Simulation summary

We ran MEAM (force field) on Co (Fm-3m) and found that its volume is 11.1 Å³ per atom. When it is measured, the volume is 11.17 Å³/atom (diffraction).
When Na2O (Pn-3m) is calculated with r2SCAN, the volume is 20.7 Å³ per atom. When Na2O (Fm-3m) is measured, the volume is 14.25 Å³/atom (diffraction).
When SnZrSe2S2 (No. 65) (superlattice with 3/3 periodicity) is calculated with PBEsol, the volume is 24.6 Å³ per atom.
When Au2NaKRb4O2 (No. 123) (superlattice with 1/1 periodicity) is calculated with SevenNet-l3i5 (machine-learned potential), the volume is 31.6 Å³ per atom.
We ran GFN1-xTB (tight binding) on ordered Ga0.5Al0.5P (No. 156) and found that its volume is 21.9 Å³ per atom.
When SnPbP2 (P2/c) (2 + 2 superlattice) is calculated with PBE, the volume is 28.2 Å³ per atom.
When AlCrMoC (No. 186) is calculated with PET-OMat-S (machine-learned potential), the volume is 12.3 Å³ per atom.
We ran r2SCAN on antimony (No. 191) and found that its volume is 28.7 Å³ per atom. Experimentally, Sb (R-3m) has a volume of 30.20 Å³/atom (diffraction).
We ran PBE+D3 on SnSr6GeO2 (No. 51) (superlattice with 2/2 periodicity) and found that its volume is 26.7 Å³ per atom.
We ran MACE-MPA-0 (machine-learned potential) on NaLiSb2Se4 (P21/m) (2 + 2 superlattice) and found that its volume is 25.7 Å³ per atom.
When Ga4InAlP6 (No. 156) (superlattice with 2/2 periodicity) is calculated with MACE-MPA-0 (machine-learned potential), the volume is 21.8 Å³ per atom.
We ran PBE+D3(BJ) on AgSn (R-3m) and found that its volume is 21.3 Å³ per atom.
We ran PET-OMat-S (machine-learned potential) on Hg2CdZnS4 (No. 156) (superlattice with 1/1 periodicity) and found that its volume is 25.0 Å³ per atom.
When GaAlIn2P2As2 (No. 6) (superlattice with 3/3 periodicity) is calculated with GFN1-xTB (tight binding), the volume is 23.8 Å³ per atom.
When AlGaB2P4 (P3m1) (2 + 2 superlattice) is calculated with PET-OMAD-S (machine-learned potential), the volume is 15.6 Å³ per atom.
When SnZrS4 (No. 156) is calculated with LDA, the volume is 21.4 Å³ per atom.